{"formula": "SnMnO4", "sg": "Cmmm, orthorhombic", "xc": "GGA-PBE", "remark": "without LO-TO splitting", "highest-frequency Γ mode without LO–TO splitting [1/cm]": 731}
{"formula": "HfTaC2", "sg": "C2/m, monoclinic", "xc": "PET-MAD-S 1.6 (machine-learned potential)", "remark": "without LO-TO splitting", "highest-frequency Γ mode without LO–TO splitting [1/cm]": 659}
{"formula": "Ge3Si", "sg": "P-4m2, tetragonal", "case": "-0.75% uniaxial strain along [100]", "xc": "GFN1-xTB (tight binding)", "remark": "without LO-TO splitting", "highest-frequency Γ mode without LO–TO splitting [1/cm]": 323}
{"formula": "ZnCdTe2", "sg": "P3m1, trigonal", "xc": "GGA-PBE", "remark": "without LO-TO splitting", "highest-frequency Γ mode without LO–TO splitting [1/cm]": 164}
{"formula": "CsLiCrO4 (lithium cesium chromate)", "sg": "F-43m, cubic", "case": "+3% biaxial strain in the (111) plane, other dimensions held", "xc": "GGA-PBE", "remark": "without LO-TO splitting", "highest-frequency Γ mode without LO–TO splitting [1/cm]": 896}
{"formula": "In2NP", "sg": "Pmn21, orthorhombic", "xc": "PBE+D3(BJ)", "remark": "without LO-TO splitting", "highest-frequency Γ mode without LO–TO splitting [1/cm]": 499}
{"formula": "YScN2", "sg": "P4/mmm, tetragonal", "xc": "GGA-PBEsol", "remark": "without LO-TO splitting", "highest-frequency Γ mode without LO–TO splitting [1/cm]": 525}
{"formula": "SbBP2", "sg": "P-3m1, trigonal", "xc": "rev-vdW-DF2", "remark": "without LO-TO splitting", "highest-frequency Γ mode without LO–TO splitting [1/cm]": 781}
{"formula": "BaPI", "sg": "Cc, monoclinic", "case": "+1.6% biaxial strain in the (010) plane", "xc": "GGA-PBE", "remark": "without LO-TO splitting", "highest-frequency Γ mode without LO–TO splitting [1/cm]": 195}
{"formula": "Hf2SrSnO6", "sg": "P4/mmm, tetragonal", "xc": "SevenNet-0 (machine-learned potential)", "remark": "without LO-TO splitting", "highest-frequency Γ mode without LO–TO splitting [1/cm]": 765}
{"formula": "ZrSiGe2", "sg": "P3m1, trigonal", "xc": "PET-MAD-S 1.6 (machine-learned potential)", "remark": "without LO-TO splitting", "highest-frequency Γ mode without LO–TO splitting [1/cm]": 354}
{"formula": "CdMgNF", "sg": "P3m1, trigonal", "case": "at 1.5 GPa", "xc": "GGA-PBEsol", "remark": "without LO-TO splitting", "highest-frequency Γ mode without LO–TO splitting [1/cm]": 567}
{"formula": "MoSe2 (molybdenum(IV) selenide)", "case": "two-dimensional (2D) nanosheet, +2.4% uniaxial strain in its plane, at right angles to a shortest lattice vector", "xc": "GGA-PBEsol", "remark": "without LO-TO splitting", "highest-frequency Γ mode without LO–TO splitting [1/cm]": 353}
{"formula": "MnB2 (manganese diboride)", "sg": "P6/mmm, hexagonal", "xc": "GGA-PBEsol", "remark": "not the ground state; without LO-TO splitting", "highest-frequency Γ mode without LO–TO splitting [1/cm]": 877}
{"formula": "AlGaN2", "sg": "P3m1, trigonal", "case": "+1.5% biaxial strain in the (0001) plane", "xc": "PET-MAD-S 1.6 (machine-learned potential)", "remark": "without LO-TO splitting", "highest-frequency Γ mode without LO–TO splitting [1/cm]": 705}
{"formula": "Al2NiRu", "sg": "P4/mmm, tetragonal", "case": "+1.6% biaxial strain in the (001) plane, other dimensions held", "xc": "MACE-MPA-0 (machine-learned potential)", "remark": "without LO-TO splitting", "highest-frequency Γ mode without LO–TO splitting [1/cm]": 362}
{"formula": "Ag2S", "sg": "Pn-3m", "xc": "GGA-PBEsol", "remark": "without LO-TO splitting", "highest-frequency Γ mode without LO–TO splitting [1/cm]": 380}
{"formula": "NaInClBr", "sg": "P4mm", "xc": "GGA-PBEsol", "remark": "without LO-TO splitting", "highest-frequency Γ mode without LO–TO splitting [1/cm]": 156}
{"formula": "SiGe", "sg": "P3m1, trigonal", "case": "at 1 GPa", "xc": "GGA-PBE", "remark": "without LO-TO splitting", "highest-frequency Γ mode without LO–TO splitting [1/cm]": 481, "experiment": "Si0.5Ge0.5 (diamond-type random alloy, Fd-3m): highest zone-centre phonon 490 cm⁻¹ (film, 300 K, Raman scattering)"}
{"formula": "δ-titanium mononitride", "case": "-1.5% biaxial strain in the (001) plane", "xc": "PET-MAD-S 1.6 (machine-learned potential)", "remark": "without LO-TO splitting", "highest-frequency Γ mode without LO–TO splitting [1/cm]": 577}
{"formula": "SrCaGe2O6", "sg": "P4/mmm, tetragonal", "xc": "rigid-ion Morse (force field)", "remark": "without LO-TO splitting", "highest-frequency Γ mode without LO–TO splitting [1/cm]": 789}
{"formula": "ScLuMg6", "sg": "P-6m2, hexagonal", "xc": "PET-OMAD-S (machine-learned potential)", "remark": "without LO-TO splitting", "highest-frequency Γ mode without LO–TO splitting [1/cm]": 251}
{"formula": "Cd3Cs2As2Se", "sg": "P6/mmm, hexagonal", "xc": "GGA-PBE", "remark": "without LO-TO splitting", "highest-frequency Γ mode without LO–TO splitting [1/cm]": 277}
{"formula": "ZrAsBr", "case": "two-dimensional (2D) nanosheet, +1% biaxial strain in its plane", "xc": "GGA-PBE", "remark": "without LO-TO splitting", "highest-frequency Γ mode without LO–TO splitting [1/cm]": 251}
{"formula": "GaInAsBi", "sg": "Pmm2, orthorhombic", "xc": "PET-OMat-S (machine-learned potential)", "remark": "without LO-TO splitting", "highest-frequency Γ mode without LO–TO splitting [1/cm]": 196}
{"formula": "Sb3GaPAs3", "sg": "Pmm2, orthorhombic", "xc": "LDA", "remark": "without LO-TO splitting", "highest-frequency Γ mode without LO–TO splitting [1/cm]": 301}
{"formula": "ZrCaSb2Si2", "sg": "Imm2, orthorhombic", "xc": "PET-MAD-S 1.6 (machine-learned potential)", "remark": "without LO-TO splitting", "highest-frequency Γ mode without LO–TO splitting [1/cm]": 314}
{"formula": "ZB gallium(III) arsenide", "case": "+1.5% uniaxial strain along [110]", "xc": "MACE-MPA-0 (machine-learned potential)", "remark": "without LO-TO splitting", "highest-frequency Γ mode without LO–TO splitting [1/cm]": 246, "experiment": "unstrained GaAs (F-43m): highest zone-centre phonon 269 cm⁻¹ (far-infrared ellipsometry)"}
{"formula": "SbBO3", "sg": "P21/m", "xc": "GGA-PBE", "remark": "without LO-TO splitting", "highest-frequency Γ mode without LO–TO splitting [1/cm]": 1198}
{"formula": "Li2S3", "sg": "Cmc21", "xc": "GGA-PBEsol", "remark": "without LO-TO splitting", "highest-frequency Γ mode without LO–TO splitting [1/cm]": 469}
{"formula": "ZrPbLa2O6", "sg": "R-3, rhombohedral", "xc": "SevenNet-0 (machine-learned potential)", "remark": "without LO-TO splitting", "highest-frequency Γ mode without LO–TO splitting [1/cm]": 608}
{"formula": "PbZrSn2O6", "sg": "Fm-3m, cubic", "xc": "MACE-MPA-0 (machine-learned potential)", "remark": "without LO-TO splitting", "highest-frequency Γ mode without LO–TO splitting [1/cm]": 781}